We ran BLYP on Al substituting for Ge (site 2 of 2) in SnGe3O8 (space group C2) (1 in 6) and found that its net spin moment of the cell is 1.002 μB and its largest spin moment on one atom is 0.273 μB.
In experiments on Ga3AlN4 (alloy, P63mc), the band gap is 3.95 eV (film, 106 nm, 300 K, spectroscopic ellipsometry). When the (010) surface of Ga3AlN4 (space group Cm) (4.7 Å film) is calculated with PBE0@PBE, the calculated band gap is 3.39 eV.
We ran hybrid DFT (HSE06) on Fe substituting for Co in RhCo8S8 (space group I4/mmm) (1 in 16) (remark: doubtful: the cell isn't fully relaxed) and found that its substitution energy is 0.68 eV.
When a (101) film of Zr2Ge (about 10 Å thick, with Fe for the outermost Ge) is calculated with DFT-PBEsol, the mean distance to the nearest neighbour is 2.638 Å, the height between the outermost atoms is 8.807 Å and the distance from a replaced site to the nearest atom of the rest of the film is 2.502 Å.